ordered HfS1.5Se0.5, 2D slab
functional: MS0
calculated widest gap near the Fermi level: 1.288 eV
calculated gap between filled and empty levels: 1.288 eV

orthorhombic CuGeO3 (Pmma), V substituting for Ge, 1 in 8
functional: HSE06+D3(BJ)
remark: not the ground state; doubtful
calculated widest gap near the Fermi level: 2.085 eV
experiment: undoped CuGeO3 (orthorhombic chain germanate, Pmma): band gap = 3.5 eV (optical absorption)

cubic cadmium(II) selenide (F-43m, no. 216)
functional: HSE06 hybrid DFT
calculated widest gap near the Fermi level: 1.508 eV
calculated gap between filled and empty levels: 1.508 eV
experiment: band gap = 1.7 eV (zincblende, 300 K)

orthorhombic In2GaP3 (Pmn2_1, no. 31), neutral antisite Ga on the P sublattice (next to 4 In), simulation box of 24 atoms
functional: HSE12
remark: doubtful: the moment doesn't fit the electron count, so bands are partly filled on this k-mesh
calculated widest gap near the Fermi level: 0.221 eV
calculated gap between filled and empty levels: 0.000 eV
net spin moment of the cell: 1 μB
largest spin moment on one atom: 0.150 μB

rhombohedral Tl2HgGeBr6 (R3, no. 146), substitutional In impurity at the Tl site (site 1 of 2), site fraction 1/6
functional: DD-RSH-CAM
calculated widest gap near the Fermi level: 1.560 eV
calculated gap between filled and empty levels: 1.560 eV

rhombohedral K2TlSbCl6 (R3, no. 146), neutral K-site vacancy (site 1 of 2), simulation box of 30 atoms
functional: HSE06 hybrid DFT
calculated widest gap near the Fermi level: 2.449 eV
calculated gap between filled and empty levels: 0.000 eV

Pb4CdTe5 (C2/m)
functional: DFT (PBEsol)
calculated widest gap near the Fermi level: 0.428 eV
calculated gap between filled and empty levels: 0.428 eV

monoclinic Sc2InN3 (C2/c, no. 15)
functional: r²SCANh
calculated widest gap near the Fermi level: 2.440 eV
calculated gap between filled and empty levels: 2.440 eV

orthorhombic BaGa2B2O7 (Cmcm, no. 63)
functional: evGW0@r²SCAN
calculated widest gap near the Fermi level: 6.955 eV
calculated gap between filled and empty levels: 6.955 eV

enargite Cu3AsS4, substitutional Ti impurity at the As site, site fraction 1/4
functional: HSE06 hybrid DFT
remark: doubtful
calculated widest gap near the Fermi level: 1.062 eV
experiment: undoped Cu3AsS4 (Pmn21): band gap = 1.24 eV

monoclinic Ba3MoO6 (C2/m, no. 12)
functional: HSE06 hybrid DFT
calculated widest gap near the Fermi level: 3.312 eV
calculated gap between filled and empty levels: 3.312 eV

beta-platinic oxide
functional: HSE06 hybrid DFT
calculated widest gap near the Fermi level: 1.892 eV
calculated gap between filled and empty levels: 1.892 eV
experiment: PtO2 (P-3m1): band gap = 1.8 eV (nanostructure, quoted from Jin et al.)